Computed values

When Ag2B (space group P-3m1) is calculated with r²SCAN+SOC, the formation energy is 0.25 eV/atom.
We ran PET-MAD-S 1.6 (machine-learned potential) on rhombohedral LiScTe2 (space group R-3m, rhombohedral) and found that its elastic constant C44 is 18.05 GPa, its Poisson's ratio (Hill average) is 0.259, its longitudinal speed of sound in a polycrystal is 3.723 km/s, its transverse speed of sound in a polycrystal is 2.124 km/s and its elastic Debye temperature is 237.1 K.
We ran TASK on trigonal TiSi2C3 (space group P3m1, trigonal) and found that its hole mass (harmonic mean over directions) is 0.811 m_e.
We ran MACE-MPA-0 (machine-learned potential) on D03 Mg3Y (space group Fm-3m, cubic) and found that its formation energy is -0.08 eV/atom.
We ran r2SCAN on Ga4CN2O (space group I-42m) (on the lattice of Al4CN2O) (remark: without LO-TO splitting) and found that its highest zone-center phonon frequency is 860 cm-1.
When Al4NAs2Sb (space group I-4) (on the lattice of Ga4NAs2Sb) is calculated with PET-MAD-S 1.6 (machine-learned potential), the lowest optical phonon at the zone centre (negative if imaginary) is 105.3 cm⁻¹.
We ran HISS on Zr2MoAu (space group Fm-3m) (+3% biaxial strain in the (001) plane) and found that its density of states within about 0.2 eV of the Fermi level is 0.748 states/eV per atom, its mean Fermi velocity is 4.021 10⁵ m/s, its energy relative to the unstrained cell is 25.88 meV/atom and its mean in-plane stress, positive in tension is 7.182 GPa.
We ran r²SCAN+D3(BJ)-ATM on trigonal RbLiGeF6 (space group P312, trigonal) (on the lattice of CsLiGeF6) (remark: without LO-TO splitting) and found that its highest zone-center phonon frequency is 603 cm-1.
We ran HSE06 on orthorhombic Hf2ZrNbN4 (space group Pmmm, orthorhombic) and found that its formation energy is -1.60 eV/atom.
When Ba4Pt2ZnCuSb4 (space group Imm2) (-3% uniaxial strain along [001], other dimensions held) is calculated with HSE06, the density of states within about 0.4 eV of the Fermi level is 0.140 states/eV per atom, the energy relative to the unstrained cell is 10.03 meV/atom and the uniaxial stress, positive in tension is -3.722 GPa.
We ran PET-OMAD-S (machine-learned potential) on wurtzite InN (+4.5% shear strain between [1-100] and [0001]) and found that its energy relative to the unstrained cell is 4.365 meV/atom and its shear stress is 2.009 GPa.
We ran SCAN on cubic LiTaRuSi (space group F-43m, cubic) and found that its hole mass (harmonic mean over directions) is 0.581 m_e.
When rhombohedral PdF3 (space group R-3c, rhombohedral) is calculated with MACE-MPA-0 (machine-learned potential) (remark: without LO-TO splitting), the highest zone-center phonon frequency is 429 cm-1.
When rhombohedral NaRuF6 (space group R-3, rhombohedral) (+0.5% biaxial strain in the (0001) plane) is calculated with PET-OMat-S (machine-learned potential) (remark: doubtful: it relaxed to a cell whose proportions differ from the given one's by over 8%), the lowest optical phonon at the zone centre (negative if imaginary) is 45.63 cm⁻¹.
When CsCaLaI6 (space group P312) is calculated with vdW-DF3-opt1 (remark: doubtful: it relaxed to a cell whose proportions differ from the given one's by over 8%), the volume is 48.9 Å³/atom.
When WC-type ZrTe (+2.4% biaxial strain in the (10-10) plane) is calculated with LDA, the lowest optical phonon at the zone centre (negative if imaginary) is 192.8 cm⁻¹.
When tetragonal ScAuCu (space group P4/mmm, tetragonal) is calculated with PET-MAD-S 1.6 (machine-learned potential), the highest zone-centre vibration of the computed cell is 264.6 cm⁻¹.
We ran HSE06+D3(BJ) on 4Hb-TaS2 and found that its lowest optical phonon at the zone centre (negative if imaginary) is 26.09 cm⁻¹.
We ran PBEsol+DMFT on tetragonal ordered W0.5Mo0.5Ru (space group P4/mmm, tetragonal) and found that its theoretical band gap is 0.00 eV.
When Ag4Cd2Si2SeS7 (space group Pm) is calculated with MS-PBEl (remark: doubtful: it includes the strain energy of another functional's geometry), the energy of mixing from Ag2CdSiS4 and Ag2CdSiSe4 in the Pmn21 structure is 3.613 meV/atom.
We ran PET-MAD-S 1.6+D3(BJ) (machine-learned potential) on Sn3S4Se2 (space group C2/m) and found that its bulk modulus is 37 GPa.
We ran HSE06 on tetragonal BeHg3S4 (space group I-42m, tetragonal) (-0.5% biaxial strain in the (001) plane) and found that its volume is 22.2 Å³/atom.
We ran PBEsol on tetragonal ScAl2N3 (space group I-4m2, tetragonal) (-1% uniaxial strain along [001]) and found that its volume is 11.6 Å³/atom.
We ran PBEsol on rhombohedral NiRhF6 (space group R-3, rhombohedral) (on the lattice of ZnRhF6) and found that its lowest optical phonon at the zone centre (negative if imaginary) is 118.7 cm⁻¹.
We ran r2SCAN on monoclinic YGa2Cu3O6 (space group C2/m, monoclinic) and found that its volume is 12.3 Å³/atom.
We ran HSE06 on ZnO2 (space group Pa-3) and found that its theoretical band gap is 4.39 eV. In the lab, ZnO2 (Pa-3) shows a band gap of 4.6 eV (nanostructure, optical absorption).
We ran PBEsol on orthorhombic Sc3Zr (space group Pmm2, orthorhombic) and found that its Poisson's ratio (Hill average) is 0.269, its longitudinal speed of sound in a polycrystal is 5.358 km/s, its transverse speed of sound in a polycrystal is 3.010 km/s and its elastic Debye temperature is 350.1 K.
We ran PBEsol on TiO2(B) (space group C2/m, monoclinic) (+1.5% uniaxial strain along [001], other dimensions held) (remark: without LO-TO splitting) and found that its highest zone-center phonon frequency is 815 cm-1. Experiment gives TiO2 (C2/m) a highest zone-centre phonon of 857 cm⁻¹ (nanostructure, Raman spectroscopy).
When monoclinic MgCu2InGaS5 (space group Cm, monoclinic) is calculated with PBEsol, the transverse speed of sound in a polycrystal is 2.551 km/s and the elastic Debye temperature is 313.9 K.
We ran r²SCAN+rVV10+SOC on monoclinic K4BaSnSe2Te2 (space group Pm, monoclinic) and found that its theoretical band gap is 1.21 eV.
When cubic NiCuTe (space group F-43m, cubic) (-3% biaxial strain in the (001) plane) is calculated with r2SCAN, the density is 8.483 g/cm³, the mean distance to the nearest neighbour is 2.517 Å, the shortest distance from Ni to its first shell of neighbours is 2.517 Å, the longest distance from Ni to its first shell of neighbours is 2.517 Å and the strain normal to the (001) plane is 5.169 %.
When InAl3AsSb3 (space group Amm2) is calculated with r2SCAN, the hole mass (harmonic mean over directions) is 0.170 m_e.